First-principles data

Q: What does r²SCAN give for Ca4Mg3In (R-3m)?
A: The volume is 30.2 A^3/atom.

Q: What does r2SCAN+rVV10 give for AgCd₃Cl₈ (C2/m)?
A: The volume is 24.3 A^3/atom.

Q: What does r²SCAN give for quadruple perovskite TmCu₃Fe₄O₁₂ (Im-3)?
A: The volume is 9.6 A^3/atom.
In the lab, it shows a volume of 9.69 Å³/atom (100 K, diffraction).

Q: What does r²SCAN give for Ba₂GeP₂ (P2₁/c)?
A: The volume is 30.0 A^3/atom.

Task: estimate the r2SCAN+U result for SrCaCu(PO₄)₂ (P-1).
Answer: volume 12.5 A^3/atom

Task: estimate the r²SCAN result for Ba₆Rh₂Ag (P-31m).
Answer: volume 44.8 A^3/atom

Q: What does r²SCAN give for BaLaGaO₄ (P2₁2₁2₁)?
A: The volume is 15.4 A^3/atom.
Measurements on BaLaGaO4 (P212121) find a volume of 15.42 Å³/atom (diffraction).

Task: estimate the r2SCANh result for RaSr₃Ti₄O₁₂ (I4mm).
Answer: volume 12.3 A^3/atom

Task: estimate the r2SCAN+rVV10 result for Bi₂SnSe₄ (R3m).
Answer: volume 28.8 A^3/atom

Task: estimate the r²SCAN result for CsBiMo₂O₈ (cesium bismuth double molybdate) (Pccm).
Answer: volume 16.8 A^3/atom

Task: estimate the r2SCAN+U+rVV10 result for BiCu₃Co₄O₁₂ (Im-3).
Answer: volume 9.1 A^3/atom

Task: estimate the r²SCAN result for CaCuSi2 (Cmcm).
Answer: volume 17.4 A^3/atom

Task: estimate the r²SCAN result for NbRu (P4/mmm).
Answer: volume 15.8 A^3/atom
In the lab, it shows a volume of 15.21 Å³/atom (diffraction).

Task: estimate the r2SCAN+rVV10 result for Na₂H₄Te₂O₇ (P-1).
Answer: volume 12.4 A^3/atom

Task: estimate the r2SCAN+U result for FeAlF₅ (Immm).
Answer: volume 11.8 A^3/atom
As measured, it has a volume of 11.71 Å³/atom (diffraction).

Task: estimate the vdW-DF3-opt2 result for Pt₂InSe₃ (P-3m1).
Answer: volume 21.5 A^3/atom